compound	symmetry	case	method	remark	result	measured
cubic thorium(IV) oxide	-	-1% equibiaxial strain in (001)	r2SCAN	without LO-TO splitting	highest zone-center phonon frequency 467 cm-1	unstrained ThO2 (Fm-3m): highest zone-centre phonon 465.7 cm⁻¹ (Raman)
AlGa2BN4	Cm	-	PET-OMAD-S (machine-learned potential)	-	elastic Debye temperature 572.1 K	-
AlCu	Pm-3m	keeping the NiAl lattice	PET-OMat-S (machine-learned potential)	without LO-TO splitting	highest zone-center phonon frequency 301 cm-1	-
SrCaHfTaO6	I-4	-	r2SCAN	-	density of states within about 0.2 eV of the Fermi level 0.242 states/eV per atom	-
PbTlPt5	P4/mmm	-	vdW-DF-cx	-	calculated band gap 0.0 eV	-
Ga3P2Sb	P3m1	-	revPBE+D3(BJ)	-	formation energy -0.2 eV/atom	-
cubic antiperovskite lithium oxide chloride	-	-	PBEsol	without LO-TO splitting	highest zone-center phonon frequency 562 cm-1	-
Ni3Mg4	C2/m	-	MACE-MPA-0 (machine-learned potential)	-	bulk modulus 68 GPa	-
Co2Pt3Fe	Pmmm	-	PBE	-	density 15.37 g/cm³; mean distance to the nearest neighbour 2.666 Å; lattice constant a 2.700 Å; lattice constant b 3.737 Å; lattice constant c 16.25 Å; mean distance from the Co site to its 12 nearest neighbours 2.677 Å	-
MoNb	Pm-3m	-	r²SCAN+SOC	-	density of states within about 0.2 eV of the Fermi level 0.548 states/eV per atom; mean Fermi velocity 8.727 10⁵ m/s; energy relative to the R-3m structure -405.0 meV/atom	-
Al3Ga2BP6	P3m1	-	PBE	-	formation energy -0.4 eV/atom	-
NiPtCo	I4mm	-	PBE	-	Drude plasma energy (along c) 5.241 eV; resistivity times mean free path, ρλ (mean over directions) 6.280 10⁻¹⁶ Ω m²; resistivity times mean free path, ρλ (in the basal plane) 5.196 10⁻¹⁶ Ω m²; resistivity times mean free path, ρλ (along c) 10.78 10⁻¹⁶ Ω m²	-
Sc2GeSiO7	Cm	-	PBE	-	volume 12 Å³/atom	-
ordered Ge0.75Si0.25	P-4m2	-3% equibiaxial strain in (100)	r2SCAN	without LO-TO splitting	highest zone-center phonon frequency 426 cm-1	-
ordered Zr0.5Ti0.5O2	P-4m2	-	PBE0	-	calculated smallest direct gap 4.778 eV	Zr0.5Ti0.5O2 (alloy, Pbcn): band gap 3.65 eV (diffuse reflectance at room temperature)
ordered Ge0.125Si0.875C	R3m	+1.6% biaxial (0001) strain at constant perpendicular cell length	r2SCAN	-	mean distance to the nearest neighbour 1.899 Å; shortest distance from Si to its first shell of neighbours 1.889 Å; longest distance from Si to its first shell of neighbours 1.921 Å	-
VTi4CN4	R3m	-	LDA	-	density of states within about 0.2 eV of the Fermi level 0.473 states/eV per atom	-
ordered Si0.5Ge2.5P4	Pm	4 GPa	revTPSS	-	volume 21 Å³/atom	-
AgCuO	Cmme	+3.6% uniaxial strain along [001], other dimensions held	PBE	-	energy relative to the unstrained cell 1.939 meV/atom	-
A15-type V3Ge	-	+2% uniaxial strain parallel to [111]	r2SCAN	-	lattice constant a 4.749 Å; density 6.993 g/cm³; mean distance to the nearest neighbour 2.444 Å; shortest distance from V to its first shell of neighbours 2.375 Å; longest distance from V to its first shell of neighbours 2.966 Å; mean transverse strain -0.712 %	unstrained V3Ge (beta-W type (A15), Pm-3n): a = 4.76 Å
Ti2ZrHf3N6	P-1	-1.6% equibiaxial strain in (001)	LDA	-	density of states within about 0.4 eV of the Fermi level 0.354 states/eV per atom	-
Mn3CoSi4	R3	-3% uniaxial strain along [0001]	r2SCAN	-	net magnetic moment 0.8 μB/atom	-
ordered Hf0.5Ti0.5N	P4/mmm	-	rev-vdW-DF2	-	formation energy -2.0 eV/atom	-
alpha-trigermanium tetranitride	-	-	HSE06@PBE	-	calculated band gap 3.7 eV	-
wurtzite indium monoantimonide	-	-	r²SCAN+D3(BJ)	-	calculated band gap 0.1 eV	InSb (zinc blende, F-43m): band gap 0.23 eV (literature experimental data extrapolated to 0 K)
ordered In0.2Ga0.8P	R3m	-	LDA	-	formation energy -0.4 eV/atom	-
Pt5RuGe2Si	Pm	-1% biaxial strain in the (100) plane	PET-OMat-S (machine-learned potential)	-	energy relative to the unstrained cell 1.784 meV/atom; mean in-plane stress, positive in tension -1.835 GPa	-
Cs2O	R-3m	-3% biaxial strain in the (0001) plane, other dimensions held	PBE	-	calculated smallest direct gap 1.093 eV	unstrained Cs2O (R-3m): smallest direct gap 2.2 eV (powder, 4.2 K, optical absorption)
Ag2YInS4	I-4	-	revPBE	doubtful	hole mass (harmonic mean over directions) 2.145 m_e	-
ordered W0.75Mo0.25S2	Imm2	+2% biaxial (010) strain at constant perpendicular cell length	PBE	-	hole mass (harmonic mean over directions) 0.603 m_e	-
PbFCl-type CaFBr	P4/nmm	-	PBEsol	-	volume 20 Å³/atom	-
ordered Ga0.5Al0.5Bi	P3m1	-	PET-OMat-S (machine-learned potential)	-	formation energy 0.1 eV/atom	-